Simulation summary

Calculations on rhombohedral Ga$_5$P$_3$Sb$_2$ (space group R3m) with PET-MAD-S 1.6 (machine-learned potential) yield a cell volume per atom of 23.5 A^3/atom.
Calculations on tetragonal Sc$_2$PdAu (space group P4/mmm) with rMS-RPBEl yield a cell volume per atom of 18.9 A^3/atom.
Calculations on tetragonal CaZn$_2$Ga$_4$ (space group I4/mmm) with DFT-HSE06 yield a cell volume per atom of 18.9 A^3/atom.
Calculations on trigonal MoCl$_6$ (space group P$\bar{3}$1m) (at p = 0.5 GPa) with HSE06+D3 yield a cell volume per atom of 25.6 A^3/atom.
Calculations on tetragonal Li$_6$S$_2$Se (space group I4/mmm) with DFT-r2SCAN yield a cell volume per atom of 16.2 A^3/atom.
Calculations on orthorhombic Rb$_2$TlI$_3$ (space group Immm) with DFT-r2SCAN yield a cell volume per atom of 48.3 A^3/atom.
With MACE-MPA-0 (machine-learned potential), we obtain for orthorhombic PbCd$_2$S$_3$ (space group Imm2) a cell volume per atom of 29.2 A^3/atom.
With optB88-vdW, we obtain for tetragonal Y$_3$RuZn$_2$ (space group P4/mmm) a cell volume per atom of 21.7 A^3/atom.
With HISS+SOC, we obtain for orthorhombic InAl$_3$P$_2$SbAs (space group Amm2) (at p = 6 GPa) a cell volume per atom of 22.4 A^3/atom.
With DFT-PBEsol, we obtain for trigonal HfV$_2$Rh$_9$ (space group P$\bar{3}$m1) (biaxially strained by +1.6% in the (0001) plane) a cell volume per atom of 14.1 A^3/atom.
With DFT-r2SCAN, we obtain for rhombohedral CsSbTe$_2$ (space group R3m) a cell volume per atom of 39.9 A^3/atom.
Calculations on trigonal Sr$_2$CdBr$_6$ (space group P$\bar{3}$1m) (at p = 1.5 GPa) with rev-vdW-DF2 yield a cell volume per atom of 31.9 A^3/atom.
With MACE-MPA-0+D3(BJ) (machine-learned potential), we obtain for monoclinic TiZrSnS$_6$ (space group Cm) (biaxially strained by +1.6% in the (001) plane) a cell volume per atom of 21.5 A^3/atom.
Calculations on In4NP3 (space group P-4m2) with SG4 yield a cell volume per atom of 22.4 A^3/atom.
With DFT-HSE06, we obtain for monoclinic K$_2$CdPbO$_4$ (space group P2/m) a cell volume per atom of 15.4 A^3/atom.
With DFT-r2SCAN, we obtain for hexagonal Zn$_3$GeAl (space group P6$_3$mc) a cell volume per atom of 15.7 A^3/atom.
With vdW-DF-cx, we obtain for trigonal HgGaI (space group P3m1) a cell volume per atom of 30.8 A^3/atom.
Calculations on monoclinic PbCdBr$_2$I$_2$ (space group C2/m) with LDA+U yield a cell volume per atom of 33.3 A^3/atom.
Calculations on trigonal SnGe$_{12}$Si$_3$ (space group P3m1) (biaxially strained by -1.5% in the (0001) plane) with PET-MAD-S 1.6 (machine-learned potential) yield a cell volume per atom of 22.5 A^3/atom.
Calculations on trigonal Hg$_4$STe$_3$ (space group P3m1) with DFT (LDA) yield a cell volume per atom of 31.5 A^3/atom.
Calculations on rhombohedral LiCdSeI (space group R3m) with SCAN0 yield a cell volume per atom of 29.9 A^3/atom.
Calculations on orthorhombic TaVNi$_6$ (space group Cmmm) (+3% axial strain in the [100] direction) with DFT-PBEsol yield a cell volume per atom of 11.5 A^3/atom.
With DFT-HSE06, we obtain for tetragonal Cu$_4$MnSe$_4$ (space group I$\bar{4}$2m) (at p = 16 GPa) a cell volume per atom of 16.8 A^3/atom.
Calculations on galena (PbS) (space group Fm$\bar{3}$m) (biaxially strained by +1% in the (111) plane) with DFT-PBEsol yield a cell volume per atom of 25.9 A^3/atom. When unstrained PbS (Fm-3m) is measured, the volume is 25.86 Å³/atom (120 K, diffraction).
Calculations on rhombohedral HgHfF$_6$ (space group R$\bar{3}$) with DFT-r2SCAN (remark: doubtful: it relaxed to a cell whose proportions differ from the given one's by over 8%) yield a cell volume per atom of 15.8 A^3/atom.
Calculations on tetragonal Sc$_2$P (space group P4/nmm) with optB86b-vdW yield a cell volume per atom of 18.2 A^3/atom.
With DFT-PBEsol, we obtain for tetragonal Sc$_4$TiO$_4$ (space group I4/m) a cell volume per atom of 11.6 A^3/atom.
Calculations on hexagonal Ti$_2$S (space group P6$_3$/mmc) with PET-OMAD-S (machine-learned potential) yield a cell volume per atom of 15.5 A^3/atom. As measured, Ti2S (Pnnm) has a volume of 14.72 Å³/atom (diffraction).
Calculations on Ca2Mg2AsS2Cl (space group Imm2) with r2SCAN+D3(BJ) yield a cell volume per atom of 21.4 A^3/atom.
Calculations on triclinic AgSO$_4$ (space group P$\bar{1}$) (biaxially strained by +3% in the (010) plane) with WC yield a cell volume per atom of 13.9 A^3/atom.
With r2SCAN+D3(BJ)-ATM+SOC, we obtain for Sc3Bi2AgSe8 (space group R3m) a cell volume per atom of 27.3 A^3/atom.
Calculations on cubic TiNi$_4$Pt (space group F$\bar{4}$3m) with DFT-PBEsol yield a cell volume per atom of 11.8 A^3/atom.